Computed values

When substitutional vanadium on the Ta site in tetragonal Sn4TaTi [I4/mcm] (1 in every 4 substituted) is calculated with mBEEF, the N(E) within ~0.4 eV of EF is 0.605 states/eV per atom.

When the point defect S_Br (4-fold site) in orthorhombic PbCsBr3 [Cmcm] (1 in every 18 substituted) is calculated with r2SCAN meta-GGA (remark: doubtful), the ΔE_sub is 2.54 eV.

When stannite CdCu2GeS4 is calculated with DFT (PBEsol), the me* is 0.08 m_0.

We ran r2SCAN meta-GGA on monoclinic CuY4SeS2 [P2/m] and found that its N(E) within ~0.4 eV of EF is 0.502 states/eV per atom.

When the (11-20) surface of BaLaAu4 [P6/mmm] (9.5 Å film) is calculated with HSE06 hybrid DFT (remark: doubtful: it includes the strain energy of another functional's geometry), the E_surf is 0.77 J/m^2.

We ran r2SCAN meta-GGA on the neutral point defect V_N in alpha-MgLiN [F-43m] (cell size N_atoms = 48) (remark: doubtful: the moment doesn't fit the electron count, so bands are partly filled on this k-mesh) and found that its total spin moment per cell is 0.778 Bohr magnetons and its maximum site-projected spin moment is 0.011 Bohr magnetons.

When a two-dimensional structure of GdSI is calculated with HISS, the electron affinity is 3.70 eV.

We ran AM05 on tetragonal ZrGeO4(1 1 0) surface [I41/amd] (11.9-Å-thick slab) and found that its calculated smallest direct gap is 3.744 eV.

We ran HSE06 hybrid DFT on a film with its surfaces parallel to the (110) planes of Pt2Nb (about 10 Å thick, with titanium in place of the outermost niobium) and found that its E_vac − EF is 4.59 eV.

When monoclinic AlAg(0 0 1) surface [P21/m] (6.6-Å-thick slab) is calculated with r2SCAN+D3(BJ)-ATM+SOC (remark: doubtful), the E_vac − EF is 4.27 eV.

When tetragonal Ga2AuPtLa [P4/nmm] is calculated with DFT (PBEsol), the GH is 27.25 GPa, the E_Hill is 75.98 GPa, the stiffness matrix element C11 is 169.4 GPa, the stiffness matrix element C12 is 72.65 GPa, the stiffness matrix element C13 is 108.1 GPa and the stiffness matrix element C33 is 163.3 GPa.

We ran DFT (PBEsol) on orthorhombic ZnCd2S2Te [Imm2] and found that its GH is 19.43 GPa, its E_Hill is 52.36 GPa, its ν (Hill average) is 0.347, its polycrystalline longitudinal sound velocity is 3.996 km/s and its speed of sound (shear waves, polycrystal) is 1.933 km/s.

When tetragonal RhLaMgSi2(1 0 0) surface [I-4m2] (6.2-Å-thick slab) is calculated with vdW-DF-cx (remark: doubtful: it includes the strain energy of another functional's geometry), the E_surf is 1.75 J/m^2.

We ran HISS on orthorhombic RhV(1 0 0) surface [Cmmm] (17.3-Å-thick slab) and found that its E_vac − EF is 4.58 eV.

When orthorhombic CuPd2Ca2(1 0 0) surface [Immm] (4.2-Å-thick slab) is calculated with HISS (remark: doubtful), the N(E) within ~0.2 eV of EF is 0.473 states/eV per atom.

We ran r2SCAN meta-GGA on orthorhombic Cd2BeSeTe2(0 1 0) surface [Imm2] (6.4-Å-thick slab) and found that its ionization potential is 5.16 eV.

We ran r2SCAN meta-GGA on the point defect Ca_La in tetragonal GaAgLa4 [P4/mcc] (1 in every 16 substituted) and found that its N(E) within ~0.4 eV of EF is 1.173 states/eV per atom.

We ran DD-PBE0 on the point defect Ga_B in tetragonal Mg3BN3 [P4/mmm] (1 in every 8 substituted) (remark: doubtful) and found that its calculated max. energy gap near EF is 1.522 eV.

When the (10-11) surface of AlB2-type ZrB2 [P6/mmm] (8.6 Å film) is calculated with HSE06 hybrid DFT, the N(E) within ~0.2 eV of EF is 0.164 states/eV per atom.

When cubic AlCoSi [F-43m] is calculated with DFT-LDA, the N(E) within ~0.4 eV of EF is 0.627 states/eV per atom.

When the point defect In_Cu in delafossite CuYO2 [R-3m] (1 in every 13 substituted) is calculated with r2SCAN+rVV10, the ΔE_sub is 0.44 eV.

We ran GAM on tetragonal Ni4ScMg3(1 1 0) surface [P4/mmm] (6.5-Å-thick slab) (remark: doubtful: it includes the strain energy of another functional's geometry) and found that its E_surf is 1.53 J/m^2.

When rhombohedral Sb4SiSe2S6 [R3m] is calculated with MS2, the V/N is 26.5 Å3/atom.

We ran DFT-LDA on the point defect Zr_Sr in tetragonal RhRuSrP2 [I-4m2] (1 in every 5 substituted) and found that its N(E) within ~0.4 eV of EF is 0.435 states/eV per atom.

We ran r2SCAN meta-GGA on Ru substituting for Bi in La2BiO2 [I4/mmm] (1 in 5) and found that its a is 4.078 Å, its c-axis lattice parameter is 14.23 Å, its average distance from the dopant site to its 20 nearest neighbors is 3.855 Å and its ΔV/V (per-atom volumes) is 0.035 %.

We ran HSE06 hybrid DFT on the point defect Zn_Cu in monoclinic Cd2Cu2Ba2S5 [C2/m] (1 in every 6 substituted) and found that its calculated max. energy gap near EF is 1.199 eV and its calculated electronic gap between occupied and empty levels is 0.000 eV. As measured, undoped Cd2Cu2Ba2S5 (C2/m) has a band gap of 2.21 eV (UV-vis diffuse reflectance).

When monoclinic ordered Na0.5Li0.5VSe1.25S0.75 [Cm] is calculated with HSE06 hybrid DFT, the formation energy per atom is -1.08 eV atom⁻¹.

When the neutral point defect Ga_Zn in tetragonal GaZnCa6 [I4/mmm] (32-atom cell, chemical potentials of the pure elements) is calculated with DFT (PBEsol) (remark: doubtful: it relaxed to a cell whose proportions differ from the given one's by over 8%), the defect formation energy is -0.44 eV.

When NiPtO3 [R-3] is calculated with DFT (PBEsol) (remark: not the ground state), the stiffness matrix element C33 is 246.9 GPa, the stiffness matrix element C44 is 84.63 GPa, the maximum site-projected spin moment is 1.470 Bohr magnetons, the ν (Hill average) is 0.343, the polycrystalline longitudinal sound velocity is 5.639 km/s and the speed of sound (shear waves, polycrystal) is 2.755 km/s.

When Hg substituting for Sc (site 2 of 4) in Sr3Sc4O9 [R3] (1 in 8) is calculated with DFT-LDA, the total spin moment per cell is 1 Bohr magnetons and the maximum site-projected spin moment is 0.157 Bohr magnetons.

When the point defect Li_Sb in famatinite Cu3SbS4 (1 in every 4 substituted) is calculated with DFT (PBEsol), the ΔE_sub is -0.54 eV.

When Sn5Si3Ge2 [Cm] is calculated with TPSS, the N(E) within ~0.4 eV of EF is 0.090 states/eV per atom.